Calculations on Cl substituting for Te in In2CTe (R3m) (1 in 7) with PBEsol yield a lattice parameter along the a axis of 3.910 Å, a c-axis lattice parameter of 21.86 Å, an average distance from the dopant site to its 4 nearest neighbors of 2.889 Å and a relative change in mean atomic volume of -1.097 %.
Calculations on Sn substituting for Si (6-fold site) in GeSi5N8 (R-3m) (1 in 10) with PBE yield a lattice parameter along the a axis of 5.664 Å, a c-axis lattice parameter of 13.86 Å, an average distance from the dopant site to its 6 nearest neighbors of 2.081 Å and a relative change in mean atomic volume of 4.710 %.
With PBEsol, we obtain for hcp Cu (P63/mmc) (under +2% of biaxial strain in the (0001) plane) a lattice parameter along the a axis of 2.564 Å and a c-axis lattice parameter of 4.079 Å.
Calculations on Hf2TiC3 (Cmmm) with PBEsol yield a lattice parameter along the a axis of 4.521 Å, a cell parameter along the b axis of 13.54 Å, a c-axis lattice parameter of 4.516 Å, a density of 10.59 g cm⁻³, a nearest-neighbor distance averaged over all atoms of 2.226 Å and a min. internuclear distance of 2.186 Å.
Calculations on BaCuP (P6₃/mmc) with r2SCAN yield a lattice parameter along the a axis of 4.192 Å and a c-axis lattice parameter of 9.194 Å. Experimentally, it has a = 4.239 Å (X-ray diffraction).
Calculations on Sb_S (next to 3 W) in TaWS₄ (P6̄m2) (25% Sb substitution) with r²SCAN+D3(BJ) yield a lattice parameter along the a axis of 3.246 Å, a c-axis lattice parameter of 13.01 Å, an average distance from the dopant site to its 3 nearest neighbors of 2.887 Å and a relative change in mean atomic volume of 5.938 %.
Calculations on SrHfO3 (Pnma) with PBEsol yield a lattice parameter along the a axis of 5.760 Å, a cell parameter along the b axis of 8.103 Å, a c-axis lattice parameter of 5.725 Å, a density of 7.809 g cm⁻³, a nearest-neighbor distance averaged over all atoms of 2.156 Å and a min. internuclear distance of 2.069 Å. In experiments on it, a = 4.069 Å (perovskite, on the paper's own axes) and the density is 7.6 g/cm³ (orthorhombic perovskite).
Calculations on HfTiNi2Sn2 (Pmn21) with PBE yield a lattice parameter along the a axis of 4.272 Å, a cell parameter along the b axis of 8.533 Å, a c-axis lattice parameter of 6.049 Å, a density of 8.753 g cm⁻³, a nearest-neighbor distance averaged over all atoms of 2.577 Å and a min. internuclear distance of 2.560 Å.
With PBE, we obtain for In_Mo (site 3 of 3) in TiMo₃N₂ (Imm2) (6.67% In substitution) a lattice parameter along the a axis of 4.235 Å, a cell parameter along the b axis of 4.327 Å, a c-axis lattice parameter of 8.033 Å, an average distance from the dopant site to its 3 nearest neighbors of 2.328 Å and a relative change in mean atomic volume of 1.979 %.
Calculations on Ge substituting for Si in FeSi-type RuSi (P213) (1 in 16) with PBEsol yield a lattice parameter along the a axis of 4.698 Å, an average distance from the dopant site to its 13 nearest neighbors of 2.726 Å and a relative change in mean atomic volume of 0.634 %.
Calculations on GaAl6PAs6 (Imm2) with PBE yield a lattice parameter along the a axis of 4.035 Å, a cell parameter along the b axis of 4.035 Å and a c-axis lattice parameter of 39.84 Å.
Calculations on LaAuGe (P6₃mc) with r2SCAN yield a lattice parameter along the a axis of 4.487 Å and a c-axis lattice parameter of 8.205 Å. In experiments on LaAuGe (P63mc), a = 4.462, c = 8.161 Å (diffraction).
With PBE, we obtain for HfTaSi (Amm2) a lattice parameter along the a axis of 4.470 Å, a cell parameter along the b axis of 3.525 Å, a c-axis lattice parameter of 13.38 Å, a density of 12.21 g cm⁻³, a nearest-neighbor distance averaged over all atoms of 2.773 Å and a min. internuclear distance of 2.693 Å.
With PBEsol, we obtain for I_Te (next to 2 Bi and 1 Sb) in a sheet of BiSbTe₃ (on 1 of 12 sublattice sites) a lattice parameter along the a axis of 4.397 Å, a cell parameter along the b axis of 7.446 Å, an out-of-plane distance between the outermost atoms of 7.480 Å, an average distance from the dopant site to its 3 nearest neighbors of 3.206 Å and a relative change in area per atom of 2.717 %.
Calculations on Cu_Zn (site 3 of 5) in CdZn₅Se₅Te (Cm) (6.67% Cu substitution) with r2SCAN yield a lattice parameter along the a axis of 15.28 Å, a cell parameter along the b axis of 4.063 Å, a c-axis lattice parameter of 9.836 Å, an average distance from the dopant site to its 4 nearest neighbors of 2.429 Å and a relative change in mean atomic volume of -0.682 %.
With PBEsol, we obtain for ZrSi2 (Cmcm) a lattice parameter along the a axis of 3.675 Å, a cell parameter along the b axis of 14.57 Å, a c-axis lattice parameter of 3.661 Å, a density of 4.995 g cm⁻³, a nearest-neighbor distance averaged over all atoms of 2.568 Å and a min. internuclear distance of 2.411 Å. Experimentally, it has a = 3.706, b = 14.735, c = 3.672 Å (diffraction, on the paper's own axes) and a density of 4.88 g/cm³ (orthorhombic, theoretical density).